Calculated properties

Task: estimate the r²SCAN result for ilmenite CdTiO3 (R-3, no. 148) (pressurized to 6 GPa).
Answer: volume change -3.274 %

Q: What does HSE give for Ga7As6Sb (R3m) (on the lattice of Ga7P6Sb)?
A: The calculated E_gap is 1.02 eV.

Q: What does GFN1-xTB (tight binding) give for AuAg6 (R-3m, no. 166) (pressurized to 2.5 GPa)?
A: The V/N is 18.7 Å3/atom.

Task: estimate the r2SCAN+D3(BJ) result for As2Se3 (C2/m, no. 12) (pressurized to 3 GPa).
Answer: V/N 22.0 Å3/atom
Experiment gives As2Se3 (C2/m) at ambient pressure a volume of 23.13 Å³/atom (diffraction).

Task: estimate the SCAN result for Pb2HgSnTeSe3 (Pm, no. 6).
Answer: density of electronic states g(E) within roughly 0.2 eV on either side of the Fermi level 0.120 states/eV per atom

Task: estimate the HSE result for Tl2RuCl2Br4 (C2/m, no. 12) (ε_biax = -0.75% in the (010) plane).
Answer: largest local spin magnetic moment μ_spin 1.620 μB

Task: estimate the GGA-PBEsol result for LiScHf2O6 (R3) (on the lattice of LiScPb2O6).
Answer: C33 171.6 GPa, C44 76.91 GPa, Poisson's ratio from the Hill-averaged bulk and shear moduli 0.206, longitudinal sound velocity vl (polycrystalline) 5.534 km s⁻¹, S-wave velocity of the polycrystalline material 3.366 km s⁻¹ and Debye temperature (elastic) 476.3 K

Task: estimate the LDA+U result for CaCoF5 (Immm, no. 71).
Answer: largest local spin magnetic moment μ_spin 3.137 μB

Q: What does PBEsol+DMFT give for Mn2AgAl3 (P4/mmm, no. 123) (ε_[001] = -1.5%, uniaxial)?
A: The maximum long-time d-shell magnetic moment in the paramagnetic phase is 2.060 μB and the largest equal-time local magnetic moment of any d shell is 2.628 μB.

Q: What does mTASK give for C4H4O2 (P2_1, no. 4)?
A: The conduction-band effective mass is 2.44 m₀.

Task: estimate the GGA-PBEsol result for LuAsO4 (I4_1/a, no. 88).
Answer: calculated E_gap 3.46 eV

Q: What does optB86b-vdW give for Au2AgIn (I4/mmm, no. 139)?
A: The E_form is -0.12 eV per atom.

Q: What does MACE-MPA-0 (machine-learned potential) give for Zr3V2C3N2 (I4/mmm) (remark: without LO-TO splitting)?
A: The highest phonon wavenumber at q = 0 (without LO–TO splitting) is 671 cm⁻¹.

Task: estimate the GGA-PBEsol result for LiLa2CuO2S2 (P-4m2, no. 115).
Answer: E_form -2.35 eV per atom

Task: estimate the r²SCAN result for TlNaZn3O4 (Cm) (remark: doubtful).
Answer: harmonic average of the effective mass of holes over crystal directions 1.594 m₀

Task: estimate the r2SCAN+SOC result for Pd3V2S8 (P-3m1, no. 164).
Answer: conduction-band effective mass 0.88 m₀